First-principles data

Task: estimate the EAM (force field) result for Fe5Ti3 in Im-3m (-1% equibiaxial strain in (001)).
Answer: volume 13.2 Å³ per atom

Q: What does DFT (PBEsol) give for Al2ScN3 in Cmc2_1?
A: The volume is 11.5 Å³ per atom.

Q: What does DFT (r2SCAN) give for tetragonal TiPbO3 (uniaxially strained by -0.8% along [110])?
A: The volume is 13.2 Å³ per atom.
In the lab, unstrained TiPbO3 (P4mm) shows a volume of 12.66 Å³/atom (90 K, diffraction).

Q: What does DFT (PBE) give for BiCaI in Fmmm?
A: The volume is 34.7 Å³ per atom.

Task: estimate the DFT (PBE) result for Mn16Hf6Ge7 in Fm-3m.
Answer: volume 14.2 Å³ per atom

Q: What does PET-OMat-S+D3(BJ) (machine-learned potential) give for CdZnS2 in P-4m2?
A: The volume is 22.2 Å³ per atom.

Q: What does rigid-ion Morse (force field) give for ordered Zr0.25Ti0.75O2 in P-4m2 (+2.4% equibiaxial strain in (001))?
A: The volume is 12.5 Å³ per atom.

Task: estimate the DFT (r2SCAN) result for TiC in P6_3mc.
Answer: volume 11.1 Å³ per atom
When TiC (Fm-3m) is measured, the volume is 10.13 Å³/atom (diffraction).

Q: What does LAK give for cubic GaSb?
A: The volume is 30.7 Å³ per atom.

Task: estimate the DFT (PBEsol) result for Zn2BVO6 in R3.
Answer: volume 9.5 Å³ per atom

Q: What does DFT (PBE) give for InSbPAs in Pmm2 (remark: doubtful: it relaxed to a cell whose proportions differ from the given one's by over 8%)?
A: The volume is 25.3 Å³ per atom.

Task: estimate the DFT (PBEsol) result for PdPtTe2Se2 in Pm (uniaxially strained by -1.2% along [010]).
Answer: volume 21.6 Å³ per atom

Task: estimate the rev-vdW-DF2 result for Cu2SnZnO4 in I4mm.
Answer: volume 14.6 Å³ per atom

Task: estimate the PET-OMAD-S (machine-learned potential) result for Ba3SiS in P3m1 (at a pressure of 2 GPa).
Answer: volume 33.8 Å³ per atom

Q: What does PBE+D3(BJ) give for Sb4S3Te3 in C2/m?
A: The volume is 28.3 Å³ per atom.

Task: estimate the CHGNet 0.3.0 (machine-learned potential) result for V2GdPbO5 in P4/mmm.
Answer: volume 13.6 Å³ per atom

Task: estimate the MACE-MPA-0 (machine-learned potential) result for AuB3O6 in C2.
Answer: volume 12.3 Å³ per atom

Q: What does rigid-ion Morse (force field) give for SnGe2SiO8 in Cmm2 (+1% biaxial strain in the (001) plane)?
A: The volume is 9.9 Å³ per atom.

Task: estimate the DFT (PBE) result for CsCl-type AlRh.
Answer: volume 13.5 Å³ per atom

Q: What does DFT (PBEsol) give for FeOsSb3As in Pm (uniaxially strained by -1.5% along [010])?
A: The volume is 19.0 Å³ per atom.

Q: What does MACE-MPA-0 (machine-learned potential) give for PbCdSeTe in R3m (at 1.5 GPa)?
A: The volume is 28.4 Å³ per atom.

Task: estimate the vdW-DF-C09 result for SnAlMo2Ti4 in R-3m.
Answer: volume 16.3 Å³ per atom

Q: What does DFT (PBE) give for A15 OsNb3 (uniaxially strained by -1% along [001])?
A: The volume is 17.1 Å³ per atom.
In the lab, unstrained OsNb3 (Pm-3n) shows a volume of 16.79 Å³/atom (diffraction).

Task: estimate the PET-OMAD-S (machine-learned potential) result for Y2La4O9 in C2/m (+1.6% equibiaxial strain in (001)) (remark: doubtful: it relaxed to a cell whose proportions differ from the given one's by over 8%).
Answer: volume 15.6 Å³ per atom